Simulation summary

DFT-r2SCAN run on IrScSn in #189 finished: volume = 18.9 Å³ per atom
DFT-PBEsol run on Ag3Sb in P63/mmc finished: volume = 18.7 Å³ per atom [expt.: Ag3Sb (Pmm2): volume = 18.69 Å³/atom (diffraction)]
DFT-r2SCAN run on AgZnVO4 in Pc finished: volume = 15.1 Å³ per atom
DFT-PBE run on Cl3CrRb in #194 finished: volume = 27.3 Å³ per atom
DFT-r2SCAN run on SbSr in #166 finished: volume = 37.3 Å³ per atom
HSEsol run on K2Li2TiS4 in Ccce finished: volume = 22.7 Å³ per atom
DFT-PBEsol run on CaP2Ru2 in #139 finished: volume = 15.7 Å³ per atom
DFT-r2SCAN run on AlO4W in #47 finished: volume = 10.2 Å³ per atom [expt.: AlO4W (C2/m): volume = 9.78 Å³/atom (diffraction)]
DFT-r2SCAN run on NiCuZn3Sb3 in P3m1 finished: volume = 20.1 Å³ per atom
DFT-r2SCAN run on CsO2Sc in #194 finished: volume = 16.1 Å³ per atom
DFT-r2SCAN run on Ge3Ni2Ta5 in #12 finished: volume = 15.0 Å³ per atom
DFT-r2SCAN run on La4O4(O2)F2 in Cmm2 finished: volume = 16.2 Å³ per atom
r2SCAN+U run on IrK2NiO6 in #12 finished: volume = 14.6 Å³ per atom
r2SCAN+rVV10 run on NaBaAu3Sb2 in R-3m finished: volume = 28.3 Å³ per atom
DFT-r2SCAN run on MgNb2S6Zr in #8 finished: volume = 19.6 Å³ per atom
DFT-r2SCAN run on CaY2H6 in I4/mmm finished: volume = 12.1 Å³ per atom